DFT results

| crystal | symmetry | system | functional | remark | result | experimental value |
|---|---|---|---|---|---|---|
| CoFe | P-6m2 | (11-20) surface, 7.3 Å film | PBEsol | - | net magnetization 2.2 μ_B/atom | - |
| tetragonal HfGeO₄ | I4₁/a | - | HSE06@PBE | - | calculated band gap 5.8 eV | - |
| (110)-oriented orthorhombic ordered CuIn₀.₅Al₁.₅ surface | Fmm2 | film thickness 6.5 Å | PBEsol | doubtful | mean density of states in a window of roughly ±0.2 eV centred on EF 0.296 states/eV per atom | - |
| antiperovskite Rb₃OBr | - | - | PBE | - | calculated band gap 0.4 eV | - |
| trigonal MoTaN₂ | P3̄m1 | neutral Nᵢ, simulation box of 36 atoms | LDA | - | mean density of states in a window of roughly ±0.4 eV centred on EF 0.349 states/eV per atom | - |
| ordered Cd₀.₅Hg₀.₅S | - | film, in (112̄0) orientation,, ca. 8 Å thick | PBE | - | electron affinity (EA) 4.3 eV | - |
| trigonal Al₂InAsSb₂ | P3m1 | - | SevenNet-0 (machine-learned potential) | - | atomic volume 30 Å3/atom | - |
| orthorhombic Co₄Rh | Immm | - | PBEsol | - | atomic volume 11 Å3/atom | - |
| tetragonal Pt₂ZrHfGe₂ | P4̄m2 | - | PBE | doubtful: it includes the strain energy of another functional's geometry | mixing energy relative to ZrPtGe and HfPtGe in the F4̄3m structure -0.748 meV atom⁻¹ | - |
| orthorhombic ordered InBr₀.₅I₀.₅ | Amm2 | 2D sheet, 3 layers thick | LDA | - | cleavage energy 0.5 J/m² | - |
| fcc Au | - | - | PBEsol | - | atomic volume 17 Å3/atom | volume = 16.96 Å³/atom (diffraction) |
| ScSbSeTe2 | R3m | sheet, 3 layers | LDA | doubtful | mean density of states in a window of roughly ±0.2 eV centred on EF 0.193 states/eV per atom | - |
| tetragonal ordered Hf₀.₈Zr₀.₂N | I4/m | neutral Vac_N (next to 4 Hf and 2 Zr), simulation box of 30 atoms | PBEsol | - | mean density of states in a window of roughly ±0.4 eV centred on EF 0.321 states/eV per atom | - |
| cubic diamond (C) | - | neutral Hᵢ, simulation box of 32 atoms | PBE | - | largest host-atom relaxation distance 0.356 Å | - |
| (001)-oriented monoclinic NiMgTe₄ surface | P2₁/c | film thickness 6.7 Å | PBEsol | - | surface energy γ 0.3 J/m² | - |
| (112̄0)-oriented trigonal NiPtFe surface | P3m1 | film thickness 5.3 Å | PBEsol | - | E_vac − EF 4.8 eV | - |